2H-TaS2, spin polarization neglected by r2SCAN+rVV10 → theoretical band gap 0.00 eV
TiSrF6 (#166) by PBE0 → theoretical band gap 7.49 eV
BeCaO2 (#122) by DD-r2SCANH → theoretical band gap 8.33 eV
MnCu2F6 (#14) by PBE+U → theoretical band gap 0.64 eV
Mg3Li2Te4 (#215) by HSEsol → theoretical band gap 3.35 eV
Cu2SeS3 (R-3) by HSE06 → theoretical band gap 0.00 eV
ScLaSe3 (#62) by r2SCANh → theoretical band gap 2.26 eV
P2Se2S (#36) by HSE06+D3 → theoretical band gap 1.85 eV
Cs3P7 (#76) by HSE06 → theoretical band gap 2.99 eV
FeNiPd (Imm2) by r2SCAN → theoretical band gap 0.00 eV
Sc3YO6 (#176) by PBE → theoretical band gap 3.83 eV
(H2SO4)2(N3S4)(HSO4) (P1) by PBE+D3 → theoretical band gap 2.55 eV
ε-TiH2 by HSE06 → theoretical band gap 0.00 eV; vs measured: TiH2 (phase not stated): band gap 0 eV (a metal, no gap)
Cs2TcCl6 (Fm-3m) by r2SCAN → theoretical band gap 2.14 eV
Pt3Cs2Se4 (#69) by PBE → theoretical band gap 1.29 eV
InHf3 (#223) by r2SCAN → theoretical band gap 0.00 eV
Sr5BaO6 (#65) by HSE06 → theoretical band gap 4.03 eV
Be11B2C5 (#156) by r2SCAN+rVV10 → theoretical band gap 0.85 eV
Na2K2SiSe4 (#81) by HSE06 → theoretical band gap 3.15 eV
FeK2H7 (#44), spin polarization neglected by r2SCAN → theoretical band gap 0.00 eV
SrRb2SbI (#129) by HSE06 → theoretical band gap 2.04 eV
CrCsO2 (#122) by HSE06 → theoretical band gap 1.17 eV
HgBaSe2 (#38) by HSE06 → theoretical band gap 1.96 eV; vs measured: HgBaSe2 (Pmc21): band gap 1.56 eV (optical diffuse reflectance spectroscopy)
MoSi2N4 (#194) by HSE06 → theoretical band gap 2.24 eV; vs measured: MoSi2N4 (P-6m2): band gap 1.94 eV (film, 2D layer grown by CVD)